First-principles data

LiAgSiSSe2 (P21) | DFT (PBEsol) | strong-absorption onset (α = 10 μm⁻¹): 2.311 eV | R(589 nm): 28.71 % | index of refraction at 589 nm: 3.303 | k at 589 nm: 0.135 | index of refraction at 193 nm: 2.289 | k at 193 nm: 1.660
tetragonal BiOBr (P4/nmm), -3% biaxial strain in the (001) plane | evGW0@r²SCAN | strong-absorption onset (α = 10 μm⁻¹): 5.370 eV | R(589 nm): 16.39 % | index of refraction at 589 nm: 2.361 | k at 589 nm: 0.000 | index of refraction at 193 nm: 3.334 | k at 193 nm: 1.657 [measured: BiOBr (layered BiOBr, P4/nmm): refractive index = 2.2 (nanostructure, at 1550 nm, in the basal plane, spectral ellipsometry)]
HgSe (mercury selenide) (No. 217) | TASK | strong-absorption onset (α = 10 μm⁻¹): 1.738 eV | R(589 nm): 24.24 % | index of refraction at 589 nm: 2.763 | k at 589 nm: 0.654 | index of refraction at 193 nm: 2.041 | k at 193 nm: 0.839 [measured: HgSe (F-43m): refractive index = 3.46 (at 589 nm)]
SrPbHf2O6 (No. 44), -1.5% biaxial strain in the (100) plane | HSE06 hybrid DFT | strong-absorption onset (α = 10 μm⁻¹): 5.078 eV | R(589 nm): 12.96 % | index of refraction at 589 nm: 2.125 | k at 589 nm: 0.000 | index of refraction at 193 nm: 2.869 | k at 193 nm: 0.707
ScGeIO6 (P312), on the lattice of ScPbIO6 | M05 | strong-absorption onset (α = 10 μm⁻¹): 4.963 eV | R(589 nm): 10.91 % | index of refraction at 589 nm: 1.986 | k at 589 nm: 0.000 | index of refraction at 193 nm: 2.505 | k at 193 nm: 0.681
BaCu3InS4 (No. 40) | r2SCAN meta-GGA | strong-absorption onset (α = 10 μm⁻¹): 2.308 eV | R(589 nm): 26.66 % | index of refraction at 589 nm: 3.099 | k at 589 nm: 0.318 | index of refraction at 193 nm: 2.052 | k at 193 nm: 1.564
chalcopyrite silver indium selenide (No. 122), +1.6% uniaxial strain along [001] | r2SCAN meta-GGA | strong-absorption onset (α = 10 μm⁻¹): 1.960 eV | R(589 nm): 27.32 % | index of refraction at 589 nm: 3.074 | k at 589 nm: 0.566 | index of refraction at 193 nm: 2.093 | k at 193 nm: 2.039 [measured: unstrained AgInSe2 (chalcopyrite, I-42d): refractive index = 2.62 (at 10600 nm)]
VCoNiSi3 (R3m), +2.25% uniaxial strain along [1-100] | HSE06 hybrid DFT | strong-absorption onset (α = 10 μm⁻¹): 1.512 eV | R(589 nm): 53.40 % | index of refraction at 589 nm: 4.918 | k at 589 nm: 2.681 | index of refraction at 193 nm: 1.935 | k at 193 nm: 2.662